First-principles data

Crystal	Space group	Case	experimental value	Functional	Remark	Result
S1 Se3 Te1 Zn5	R3m	-	-	PBEsol+U	-	CBM effective mass 0.12 m₀
NaPbCl3	Pm	-	-	optB86b-vdW	doubtful	directional harmonic mean hole mass ⟨1/mh*⟩⁻¹ 1.304 m₀
F6 Sc1 Y1	Fm-3m	on the lattice of YGaF6	-	DFT-r2SCAN	-	theoretical bandgap energy 8.14 eV
Cd3 Zr1	P4/mmm	-	-	SCAN+rVV10	-	formation energy -0.15 eV atom⁻¹
P1 Ta1 Ti1	Pmmn	-	-	MS-B86bl	-	D(E) averaged from about 0.2 eV below to about 0.2 eV above EF 0.505 states/eV per atom
Bi1 Na1 O6 Ti2	R3	-	Bi0.5Na0.5TiO3 (rhombohedral perovskite, R3c): band gap = 3.07 eV (powder, UV-vis absorption)	HSE12s	-	theoretical bandgap energy 4.21 eV
Ba1 Mg3 O4	Pm-3m	-	-	DFT-PBEsol	-	formation energy -2.15 eV atom⁻¹
Bi2 Te3	C2/m	-	Bi2 Te3 (R-3m): volume = 33.87 Å³/atom (diffraction)	rVV10	-	volume 36.2 Å³ per atom
Mo2 S8 Ta1 V1	Pmm2	-	-	mBEEF	-	D(E) averaged from about 0.4 eV below to about 0.4 eV above EF 0.462 states/eV per atom
N2 Se1 Th2	P-3m1	-	-	DFT-r2SCAN	-	volume 20.3 Å³ per atom
1T-PtS2	P-3m1	+2.25% shear strain between [1-100] and [0001]	-	r2SCAN+D3(BJ)	-	strain energy 0.740 meV per atom; τ_shear 0.554 GPa
M'-GdTaO4	-	-	-	DFT-r2SCAN	without LO-TO splitting	maximum zone-center phonon frequency (no LO-TO splitting) 808 1/cm